According to r²SCAN, monoclinic Co2AsS3 (#4) has a magnetization M of 0.17 μB/atom. At the r²SCAN level, tetragonal CeFe2Si2 (cerium iron silicide) (#139) shows a magnetization M of 1.19 μB/atom. According to r²SCAN, KNaBe2F6 (C2/c) has a magnetization M of 0.00 μB/atom. According to r²SCAN, orthorhombic NaOCN (#31) has a magnetization M of 0.00 μB/atom. At the GGA-PBE level, Ba5Sb3Cl (P63/mcm) shows a magnetization M of 0.00 μB/atom. At the r2SCAN+rVV10 level, CsCuCd3Te4 (C222) shows a magnetization M of 0.00 μB/atom. According to HSEsol, monoclinic InOCl (#12) has a magnetization M of 0.00 μB/atom. At the r²SCAN level, trigonal Ti6Sb2N (#164) (remark: the magnetic order is undecided) shows a magnetization M of 0.03 μB/atom. In the lab, YbOCl (layered trigonal R-3m) shows a saturation moment per atom of 0.5333 μB (single crystal, in a saturating field, along c, 1.8 K, vibrating sample magnetometry). At the r2SCAN+rVV10 level, orthorhombic YbOCl (#59) (remark: the magnetic order is undecided) shows a magnetization M of 0.33 μB/atom. At the GGA-PBE level, cubic TiNbMoAl intermetallic (#216) shows a magnetization M of 0.00 μB/atom. According to r2SCAN+D4, monoclinic SiHF3 (#12) has a magnetization M of 0.00 μB/atom. According to HSEsol, hexagonal RbMgSb (rubidium magnesium antimonide) (#194) has a magnetization M of 0.00 μB/atom. At the r2SCAN+rVV10 level, tetragonal KAlGe3O8 (#84) shows a magnetization M of 0.00 μB/atom. According to r²SCAN, hexagonal Mn3Ni6Ge4 (manganese nickel germanide) (#191) has a magnetization M of 0.43 μB/atom. According to r2SCAN+U, monoclinic FeTiO(PO4) (#12) has a magnetization M of 0.00 μB/atom. At the r2SCAN+rVV10 level, rhombohedral CsNaO (cesium sodium oxide) (#166) shows a magnetization M of 0.00 μB/atom. According to r2SCAN+rVV10, Mn2PO3N (Cm) has a magnetization M of 0.00 μB/atom. At the r2SCAN+rVV10 level, rhombohedral Ca2BC2N2(CN) (#160) shows a magnetization M of 0.00 μB/atom. According to GGA-PBE, hexagonal InTaS2 (indium tantalum sulfide) (#187) has a magnetization M of 0.00 μB/atom. At the r2SCAN+U level, rhombohedral RbCrF6 (rubidium chromium fluoride) (#148) (remark: the magnetic order is undecided) shows a magnetization M of 0.12 μB/atom. Experimentally, Mn0.5Cr0.5O2 (alloy, orthorhombically distorted rutile, CaCl2 type, Pnnm) has a saturation moment per atom of 0.107 μB. According to r2SCAN+U, tetragonal MnCrO4 (manganese chromium oxide) (#109) has a magnetization M of 0.83 μB/atom. At the r²SCAN level, hexagonal CsRuO3 (cesium ruthenium oxide) (#194) shows a magnetization M of 0.00 μB/atom. According to r²SCAN, orthorhombic La2PtSi3 (lanthanum platinum silicide) (#69) has a magnetization M of 0.00 μB/atom. At the GGA-PBE level, hexagonal TbMgCu intermetallic (#189) (remark: 4f moments left out) shows a magnetization M of 0.00 μB/atom.